Crystal & Space group & Case & Theory & Remark & Magnetic moment [Bohr magnetons per atom] & lab value \\
\hline
CsMnCl$_3$ & R$\bar{3}$m, rhombohedral & +3% uniaxial strain along [1-100], other dimensions held & PBEsol & not the ground state & 1.00 & - \\
stannite Cu$_2$MnSnSe$_4$ & I$\bar{4}$2m, tetragonal & - & r2SCAN & - & 0.61 & - \\
Fe$_3$AlH & Pm$\bar{3}$m, cubic & -1.6% uniaxial strain along [110] & LDA & - & 1.18 & - \\
KCrVO$_5$ & Pmn2$_1$, orthorhombic & - & PBE+U & - & 0.25 & - \\
W$_2$CoAl$_5$ & P4/mmm, tetragonal & - & LAK & - & 0.25 & - \\
M′-NdTaO$_4$ & - & -2% biaxial strain in the (010) plane & PBEsol & - & 0.50 & - \\
spinel CdCr$_2$S$_4$ & Fd$\bar{3}$m, cubic & +1% biaxial strain in the (001) plane & r2SCAN & - & 0.86 & unstrained CdCr2S4 (Fd-3m): saturation moment per atom = 0.8571 μB \\
Ba$_2$RuTaO$_6$ & P4/mmm, tetragonal & - & LAK & - & 0.11 & - \\
EuFe$_6$Co$_6$B$_6$ & R$\bar{3}$m, rhombohedral & - & PBE+U & - & 0.37 & - \\
FeCu$_4$ & R$\bar{3}$m, rhombohedral & - & PBE & - & 0.51 & Fe0.2Cu0.8 (alloy, fcc, Fm-3m): saturation moment per atom = 0.61 μB (nanostructure, per Fe atom, extrapolated to 0 K, nanocrystalline metastable alloy, magnetization) \\
Mn2IrPd & C2/m & - & PBE & - & 0.00 & - \\
MnCr$_2$O$_4$ & F$\bar{4}$3m, cubic & -1% biaxial strain in the (001) plane & r2SCAN & - & 0.86 & unstrained MnCr2O4 (spinel, Fd-3m): saturation moment per atom = 0.171 μB (net moment below Curie temperature, conical spiral structure) \\
NaMnHg$_2$F$_7$ & Imma, orthorhombic & - & PBE+U & - & 0.00 & - \\
CrNiSe2 & P-3m1 & at 2.5 GPa & r2SCAN & - & 0.50 & - \\
Ti$_3$VO$_8$ & P$\bar{4}$m2, tetragonal & - & rSCAN & - & 0.08 & - \\
BaMn$_2$Sb$_2$ & I4/mmm, tetragonal & - & LDA & - & 0.00 & - \\
NiClI & - & sheet, -1.2% biaxial strain in its plane & LDA+U & doubtful & 0.67 & - \\
Na3Mg3FeGe4 & P63mc & - & PBE & - & 0.15 & - \\
SrMn$_3$Pt$_4$O$_{12}$ & Im$\bar{3}$, cubic & - & r2SCAN & - & 0.25 & - \\
CaMn$_2$V$_2$O$_7$ & Cmc2$_1$, orthorhombic & - & r2SCAN & - & 0.00 & - \\
Fe$_3$O$_4$ & F$\bar{4}$3m, cubic & - & HSEsol & - & 1.29 & Fe3O4 (spinel, Fd-3m): saturation moment per atom = 0.6 μB \\
Eu$_2$Rh$_5$Si$_4$ & Fmmm, orthorhombic & - & PBE+U & - & 1.29 & - \\
CuIn2O4 & Fd-3m & - & LDA & - & 0.14 & - \\
VSi$_4$C$_5$ & R3m, rhombohedral & - & PBE & - & 0.06 & - \\